{"formula": "tetragonal CaYSb", "sg": "P4/nmm, #129", "xc": "DFT (r2SCAN)", "remark": "doubtful", "c-axis unscreened plasma energy [eV]": 1.484, "bulk resistivity × MFP, c direction [10⁻¹⁶ Ω m²]": 70.80}
{"formula": "rhombohedral Ti2PtN", "sg": "R-3m, #166", "xc": "BEEF-vdW", "remark": "doubtful", "c-axis unscreened plasma energy [eV]": 2.112}
{"formula": "tetragonal SrAuGe3", "sg": "I4mm, #107", "case": "cell parameters taken from SrAuSn3", "xc": "DFT-PBEsol", "remark": "doubtful", "c-axis unscreened plasma energy [eV]": 1.950}
{"formula": "rhombohedral SrNiCuSi", "sg": "R3m, #160", "case": "cell parameters taken from SrNiCuGa", "xc": "DFT-PBEsol", "remark": "doubtful", "c-axis unscreened plasma energy [eV]": 1.765, "bulk resistivity × MFP, c direction [10⁻¹⁶ Ω m²]": 62.87}
{"formula": "rhombohedral LaNi2Sn", "sg": "R-3m, #166", "xc": "DFT-PBEsol", "remark": "doubtful", "c-axis unscreened plasma energy [eV]": 3.634}
{"formula": "tetragonal LaSnN", "sg": "P4/nmm, #129", "case": "cell parameters taken from LaSnO", "xc": "DFT-PBEsol", "remark": "doubtful", "c-axis unscreened plasma energy [eV]": 1.873, "bulk resistivity × MFP, c direction [10⁻¹⁶ Ω m²]": 48.32}
{"formula": "Ga3NPAs", "sg": "P3m1", "case": "at 15 GPa", "xc": "DFT-PBEsol", "remark": "doubtful", "c-axis unscreened plasma energy [eV]": 1.365, "bulk resistivity × MFP, c direction [10⁻¹⁶ Ω m²]": 127.7}
{"formula": "rhombohedral Ta2GaC", "sg": "R-3m, #166", "xc": "DFT-PBEsol", "c-axis unscreened plasma energy [eV]": 5.023, "orientation-averaged ρλ product [10⁻¹⁶ Ω m²]": 11.34, "basal-plane ρλ [10⁻¹⁶ Ω m²]": 10.79, "bulk resistivity × MFP, c direction [10⁻¹⁶ Ω m²]": 12.63, "energy difference ΔE with respect to the R3m phase [meV/atom]": 97.03, "isotropic Poisson ratio (VRH)": 0.332}
{"formula": "tetragonal Ti3Cu2", "sg": "I4/mmm, #139", "xc": "DFT (r2SCAN)", "remark": "doubtful", "c-axis unscreened plasma energy [eV]": 2.989}
{"formula": "trigonal La2AgGa3", "sg": "P3m1, #156", "xc": "DFT (r2SCAN)", "remark": "doubtful", "c-axis unscreened plasma energy [eV]": 1.232, "bulk resistivity × MFP, c direction [10⁻¹⁶ Ω m²]": 117.7}
{"formula": "BaCuSiGe2", "sg": "I4mm", "xc": "DFT (r2SCAN)", "remark": "doubtful", "c-axis unscreened plasma energy [eV]": 2.265, "bulk resistivity × MFP, c direction [10⁻¹⁶ Ω m²]": 69.09}
{"formula": "tetragonal RhPdZnGa", "sg": "P4mm, #99", "xc": "DFT (r2SCAN)", "remark": "doubtful", "c-axis unscreened plasma energy [eV]": 4.729}
{"formula": "tetragonal RhPtAl2", "sg": "P4/mmm, #123", "xc": "DFT-PBEsol", "c-axis unscreened plasma energy [eV]": 9.032, "orientation-averaged ρλ product [10⁻¹⁶ Ω m²]": 11.38, "basal-plane ρλ [10⁻¹⁶ Ω m²]": 18.96, "bulk resistivity × MFP, c direction [10⁻¹⁶ Ω m²]": 6.324, "isotropic Poisson ratio (VRH)": 0.316, "polycrystalline longitudinal sound velocity [km/s]": 5.531}
{"formula": "tetragonal TaZnGaGe", "sg": "I-4m2, #119", "xc": "DFT (r2SCAN)", "remark": "doubtful", "c-axis unscreened plasma energy [eV]": 3.153}
{"formula": "Mo2Zn", "sg": "P-3m1", "case": "on the lattice of Mo2Al", "xc": "DFT (r2SCAN)", "remark": "doubtful", "c-axis unscreened plasma energy [eV]": 4.436}
{"formula": "La2AgIn3", "sg": "P3m1", "xc": "DFT-PBEsol", "remark": "doubtful", "c-axis unscreened plasma energy [eV]": 0.943, "bulk resistivity × MFP, c direction [10⁻¹⁶ Ω m²]": 198.0}
{"formula": "trigonal Ba2Zn3", "sg": "P-3m1, #164", "xc": "DFT-PBEsol", "remark": "doubtful", "c-axis unscreened plasma energy [eV]": 2.576, "bulk resistivity × MFP, c direction [10⁻¹⁶ Ω m²]": 25.38}
{"formula": "tetragonal CoCuAl2", "sg": "P4/mmm, #123", "case": "cell parameters taken from TiCuAl2", "xc": "DFT (r2SCAN)", "c-axis unscreened plasma energy [eV]": 6.619, "orientation-averaged ρλ product [10⁻¹⁶ Ω m²]": 11.79, "bulk resistivity × MFP, c direction [10⁻¹⁶ Ω m²]": 9.347}
{"formula": "tetragonal Ta3RhPt2", "sg": "P4/mmm, #123", "xc": "DFT (r2SCAN)", "remark": "doubtful", "c-axis unscreened plasma energy [eV]": 5.159}
{"formula": "tetragonal HfTiTaPd", "sg": "P4mm, #99", "xc": "DFT (r2SCAN)", "remark": "doubtful", "c-axis unscreened plasma energy [eV]": 3.659, "bulk resistivity × MFP, c direction [10⁻¹⁶ Ω m²]": 15.09}
{"formula": "tetragonal PdInSb", "sg": "P4/nmm, #129", "xc": "DFT (r2SCAN)", "remark": "doubtful", "c-axis unscreened plasma energy [eV]": 4.477}
{"formula": "tetragonal MoRu2Cu", "sg": "P4/mmm, #123", "xc": "DFT-PBEsol", "c-axis unscreened plasma energy [eV]": 3.236, "orientation-averaged ρλ product [10⁻¹⁶ Ω m²]": 11.18, "basal-plane ρλ [10⁻¹⁶ Ω m²]": 8.938, "bulk resistivity × MFP, c direction [10⁻¹⁶ Ω m²]": 22.41, "isotropic Poisson ratio (VRH)": 0.371}
{"formula": "MgLaCd2", "sg": "R-3m", "case": "on the lattice of MgLaAg2", "xc": "DFT (r2SCAN)", "remark": "doubtful", "c-axis unscreened plasma energy [eV]": 4.652}
{"formula": "delafossite PdCoO2", "sg": "R-3m", "case": "+1.5% uniaxial strain along [0001], other dimensions held", "xc": "DFT-PBEsol", "remark": "doubtful: two programs disagree under PBEsol", "c-axis unscreened plasma energy [eV]": 0.442, "bulk resistivity × MFP, c direction [10⁻¹⁶ Ω m²]": 993.0, "lab value": "unstrained PdCoO2 (R-3m): plasma energy = 0.285 eV (single crystal, along c, 295 K, polarized reflectance)"}
{"formula": "rhombohedral Mo4Rh", "sg": "R-3m, #166", "xc": "DFT-PBEsol", "remark": "doubtful", "c-axis unscreened plasma energy [eV]": 5.910}
{"formula": "BaAu2Ga", "sg": "R-3m", "xc": "DFT-PBEsol", "remark": "doubtful", "c-axis unscreened plasma energy [eV]": 2.567, "bulk resistivity × MFP, c direction [10⁻¹⁶ Ω m²]": 46.93}
{"formula": "SrMgCu2", "sg": "R3m", "case": "on the lattice of SrMgZn2", "xc": "DFT-PBEsol", "remark": "doubtful", "c-axis unscreened plasma energy [eV]": 3.689}
{"formula": "hexagonal TiB2", "xc": "DFT-PBEsol", "remark": "doubtful", "c-axis unscreened plasma energy [eV]": 3.365}
{"formula": "AlB2-type CaSi2", "sg": "P6/mmm", "xc": "DFT (r2SCAN)", "remark": "doubtful", "c-axis unscreened plasma energy [eV]": 3.800, "bulk resistivity × MFP, c direction [10⁻¹⁶ Ω m²]": 23.79}
{"formula": "tetragonal MoRu2Co", "sg": "P4/mmm, #123", "case": "cell parameters taken from TaRu2Co", "xc": "DFT (r2SCAN)", "c-axis unscreened plasma energy [eV]": 6.282, "orientation-averaged ρλ product [10⁻¹⁶ Ω m²]": 7.484, "basal-plane ρλ [10⁻¹⁶ Ω m²]": 7.476, "bulk resistivity × MFP, c direction [10⁻¹⁶ Ω m²]": 7.498}
{"formula": "tetragonal CaTiCu2", "sg": "P4/mmm, #123", "xc": "DFT (r2SCAN)", "c-axis unscreened plasma energy [eV]": 2.347, "orientation-averaged ρλ product [10⁻¹⁶ Ω m²]": 14.03, "basal-plane ρλ [10⁻¹⁶ Ω m²]": 11.07, "bulk resistivity × MFP, c direction [10⁻¹⁶ Ω m²]": 30.15}
{"formula": "Au5Al", "sg": "P4/mmm", "xc": "DFT (r2SCAN)", "remark": "doubtful", "c-axis unscreened plasma energy [eV]": 6.359}